PW91 run on Pd4SiGe [P-6m2] finished: density of electronic states g(E) within roughly 0.2 eV on either side of the Fermi level = 0.478 states/eV per atom
DFT-PBE run on MnCo3 [Pm-3m], same cell size and shape as TiCo3 finished: density of electronic states g(E) within roughly 0.2 eV on either side of the Fermi level = 1.620 states/eV per atom, average vF = 2.390 10⁵ m/s, spin polarization P close to the Fermi level = -14.32 %, maximum local spin moment = 2.663 μB [observed: unstrained Co0.75Mn0.25 (alloy, Fm-3m): ordered moment = 0.6 μB (for Co, average moment)]
DFT (r2SCAN) run on Sr2RuNbO6 [P4/mmm], pressurized to 4.5 GPa (remark: doubtful) finished: density of electronic states g(E) within roughly 0.2 eV on either side of the Fermi level = 0.144 states/eV per atom, spin polarization P close to the Fermi level = -86.16 %, maximum local spin moment = 0.605 μB
DFT-PBEsol run on FeCoB2 [P21/m] (remark: doubtful: the average over energy may be far from the value at the Fermi level itself, and can even change the other way) finished: density of electronic states g(E) within roughly 0.2 eV on either side of the Fermi level = 0.480 states/eV per atom
DFT-PBE run on CuNi2AuSn2 [P-3m1] finished: density of electronic states g(E) within roughly 0.2 eV on either side of the Fermi level = 0.332 states/eV per atom
DFT-PBE run on HfZr4N5 [R-3m] finished: density of electronic states g(E) within roughly 0.2 eV on either side of the Fermi level = 0.347 states/eV per atom
r2SCAN+rVV10 run on VAuZn2 [P4/mmm] finished: density of electronic states g(E) within roughly 0.2 eV on either side of the Fermi level = 0.534 states/eV per atom, average vF = 4.273 10⁵ m/s
DFT-PBE run on tetragonal WSi2, -2.25% [100] uniaxial strain, lateral dimensions fixed finished: density of electronic states g(E) within roughly 0.2 eV on either side of the Fermi level = 0.100 states/eV per atom, energy difference ΔE with respect to the unstrained lattice = 9.559 meV atom⁻¹, σ (uniaxial, tension positive) = -10.12 GPa
DFT-PBE run on Pd2NiGe2Si [P-4m2] finished: density of electronic states g(E) within roughly 0.2 eV on either side of the Fermi level = 0.307 states/eV per atom
DFT-PBE run on IrCuAl [C2/m] finished: density of electronic states g(E) within roughly 0.2 eV on either side of the Fermi level = 0.528 states/eV per atom
DFT-PBEsol run on Co2AgCu [R3m] finished: density of electronic states g(E) within roughly 0.2 eV on either side of the Fermi level = 0.588 states/eV per atom, average vF = 4.700 10⁵ m/s, spin polarization P close to the Fermi level = -47.85 %, maximum local spin moment = 1.668 μB
DFT-PBEsol run on rock-salt AlAs [Fm-3m] finished: density of electronic states g(E) within roughly 0.2 eV on either side of the Fermi level = 0.394 states/eV per atom, average vF = 7.507 10⁵ m/s
LDA (VWN) run on B2 RuAl [Pm-3m], pressurized to 7.5 GPa finished: density of electronic states g(E) within roughly 0.2 eV on either side of the Fermi level = 0.765 states/eV per atom, average vF = 5.747 10⁵ m/s, direction-averaged ωp = 7.922 eV, orientation-averaged ρλ product = 5.499 10⁻¹⁶ Ω m²
DFT (r2SCAN) run on NiPTe3 [C2/m] finished: density of electronic states g(E) within roughly 0.2 eV on either side of the Fermi level = 0.607 states/eV per atom
WC run on layered perovskite Sr2MoO4, under uniaxial strain of +2.4% in the [110] direction finished: density of electronic states g(E) within roughly 0.2 eV on either side of the Fermi level = 0.386 states/eV per atom
DFT (LDA) run on TiNb3Al2C2 [P3m1], (0001) biaxial strain, ε = +1.2% finished: density of electronic states g(E) within roughly 0.2 eV on either side of the Fermi level = 0.406 states/eV per atom
DFT (r2SCAN) run on TaMo [R-3m], +4.5% biaxial strain in the (0001) plane finished: density of electronic states g(E) within roughly 0.2 eV on either side of the Fermi level = 0.848 states/eV per atom, energy difference ΔE with respect to the unstrained lattice = 68.60 meV atom⁻¹, mean in-plane normal stress in the tension-positive convention = 14.91 GPa
DFT-PBE run on Pb7Sn [P3m1] finished: density of electronic states g(E) within roughly 0.2 eV on either side of the Fermi level = 0.273 states/eV per atom
LAK run on TiMoN2 [P4/mmm], same cell size and shape as TiNbN2 finished: density of electronic states g(E) within roughly 0.2 eV on either side of the Fermi level = 0.608 states/eV per atom
DFT-PBEsol run on Sb2O3 [P4_2/mcm], same cell size and shape as Y2O3 (remark: doubtful) finished: density of electronic states g(E) within roughly 0.2 eV on either side of the Fermi level = 0.136 states/eV per atom
PBE+SOC run on HfN [Fm-3m], same cell size and shape as NbN finished: density of electronic states g(E) within roughly 0.2 eV on either side of the Fermi level = 0.274 states/eV per atom, average vF = 11.53 10⁵ m/s
DFT-PBE run on NbSe2, sheet, +1.5% biaxial strain in its plane finished: density of electronic states g(E) within roughly 0.2 eV on either side of the Fermi level = 0.940 states/eV per atom, energy difference ΔE with respect to the unstrained lattice = 5.160 meV atom⁻¹, avg. in-plane σ2D (tension > 0) = 1.699 N/m
DFT-PBEsol run on FeNiBAs [Pm], pressurized to 6 GPa finished: density of electronic states g(E) within roughly 0.2 eV on either side of the Fermi level = 0.549 states/eV per atom, spin polarization P close to the Fermi level = -21.73 %, maximum local spin moment = 0.792 μB
DFT-PBE run on HfTaO4 [P4/mmm] finished: density of electronic states g(E) within roughly 0.2 eV on either side of the Fermi level = 0.729 states/eV per atom
revTPSS run on Ta3VC4 [Pmmm] finished: density of electronic states g(E) within roughly 0.2 eV on either side of the Fermi level = 0.386 states/eV per atom
r2SCAN+SOC run on NbMoS4 [P-6m2], +1.5% biaxial strain in the (0001) plane finished: density of electronic states g(E) within roughly 0.2 eV on either side of the Fermi level = 0.435 states/eV per atom
BLYP run on ReSnS4, sheet finished: density of electronic states g(E) within roughly 0.2 eV on either side of the Fermi level = 0.854 states/eV per atom
SCAN run on Sr2TiNbO6 [P4/mmm] finished: density of electronic states g(E) within roughly 0.2 eV on either side of the Fermi level = 0.196 states/eV per atom
DFT-PBE run on LaAuIn [P-62m] finished: density of electronic states g(E) within roughly 0.2 eV on either side of the Fermi level = 0.504 states/eV per atom
vdW-DF run on Ti2Ta2NbCo5 [P4/mmm], under biaxial strain of +3% in the (110) plane, other dimensions fixed finished: density of electronic states g(E) within roughly 0.2 eV on either side of the Fermi level = 1.367 states/eV per atom, mean in-plane normal stress in the tension-positive convention = 10.29 GPa
DFT-PBE run on HfNbO4 [P-4m2] finished: density of electronic states g(E) within roughly 0.2 eV on either side of the Fermi level = 0.657 states/eV per atom
DFT-PBE run on hcp Al [P63/mmc] finished: density of electronic states g(E) within roughly 0.2 eV on either side of the Fermi level = 0.430 states/eV per atom